DFT results

## BiPbPd (#107), biaxial ε$_{∥}$ = +1.5%, (001) plane
r²SCAN results
calculated band gap: 0.00 eV

## GeSiC2 (R3m), -1% biaxial strain in the (11-20) plane
PBE0@PBE results
calculated band gap: 2.80 eV

## BiBaO$_{2}$Cl (#63)
r2SCAN+rVV10 results
calculated band gap: 3.70 eV
observed: band gap 3.71 eV (powder, UV-vis diffuse reflectance)

## Ru$_{7}$B$_{3}$ (#186), biaxial ε$_{∥}$ = -2%, (10$\bar{1}$0) plane
GGA-PBEsol results
calculated band gap: 0.00 eV
observed: unstrained Ru7B3 (P63mc): band gap 0 eV (a metal, no gap)

## GaInP$_{2}$ (#31), under uniaxial strain of +2% in the [100] direction, other dimensions fixed
HSE06@PBE results
calculated band gap: 1.74 eV
observed: unstrained Ga0.5In0.5P (alloy, F-43m): band gap 1.98 eV

## 1T-HfS2 (P-3m1), -1% uniaxial strain along [1-100]
r2SCAN+D3(BJ)-ATM results
calculated band gap: 1.35 eV
observed: unstrained HfS2 (P-3m1): band gap 1.9 eV

## wurtzite magnesia
PBE0@PBE results
calculated band gap: 5.78 eV
observed: MgO (rocksalt, Fm-3m): band gap 7.5 eV (direct)

## ScBN$_{2}$ (#156), lattice parameters set to AlBN$_{2}$ values
PBE0 results
calculated band gap: 3.62 eV

## AlGd$_{3}$B (#221), lattice parameters set to Gd$_{3}$AlC values
GGA-PBE results
calculated band gap: 0.00 eV

## Al$_{2}$Ga$_{2}$SbAs$_{3}$ (#42), at a pressure of 3 GPa
GGA-PBEsol results
calculated band gap: 0.66 eV

## MoNb$_{2}$HfN$_{4}$ (#10)
GGA-PBE results
calculated band gap: 0.00 eV

## AlCr$_{2}$VO$_{6}$ (#146)
HSEsol results
remark: not the ground state
calculated band gap: 3.09 eV

## CoIr (#166), under uniaxial strain of -0.8% in the [11$\bar{2}$0] direction
GGA-PBE results
remark: not the ground state
calculated band gap: 0.00 eV

## Al$_{2}$Co (#65), lattice parameters set to TiAl$_{2}$ values
LDA results
calculated band gap: 0.00 eV

## SnTiS3Se (P3m1), at 6 GPa
PBE+D3(BJ) results
calculated band gap: 0.00 eV

## Hf3Se5S, sheet
HSE06@PBE results
calculated band gap: 1.55 eV